Al3La [Cmcm] / r2SCAN / ΔEf -0.47 eV/atom; vs observed: Al3La (P63/mmc): formation enthalpy -176 kJ/mol, or -0.456 eV/atom (powder, direct calorimetry)
BeNi3B [Im-3] / r2SCAN / net magnetization 0.00 Bohr magnetons per atom
Fe2Mn6V7 [P4/mmm] / r2SCAN / volume per atom 13.0 Å³/atom
Sc2Zr3HgB8Bi [P3m1] / r2SCAN / volume per atom 13.0 Å³/atom
Al4AuCu3O8 [R-3m] / DD-r²SCANH with spin-orbit coupling / calculated energy gap 3.44 eV
CsLa7Al4Ge4As2Te2 [R-3m] / r²SCAN+rVV10 / volume per atom 27.9 Å³/atom
InSc3K2Se6 [C2/m], neutral V_Se, Se-rich limit / r2SCAN / ΔEf 3.91 eV
NbBi6O8Cl7 [P21/m] / r²SCAN+D4 / net magnetization 0.00 Bohr magnetons per atom
MoTeS [Pnnm] / HSE06 / calculated energy gap 1.07 eV
Co4TaHf2ScSb4 [P-42m], Fe_Co / the study of a defect (r²SCAN, against HSE06's band edges) / energy of formation of the defect with the Fermi energy at the gap centre, in the growth limit that favours it 0.71 eV
ZnMg4S5(203) surface [P2/m] / r²SCAN+rVV10 / VBM depth below vacuum 5.53 eV
Sn2CuSb3 [Cc] / r²SCAN+rVV10 / shear modulus 24 GPa / modulus of elasticity in tension 62 GPa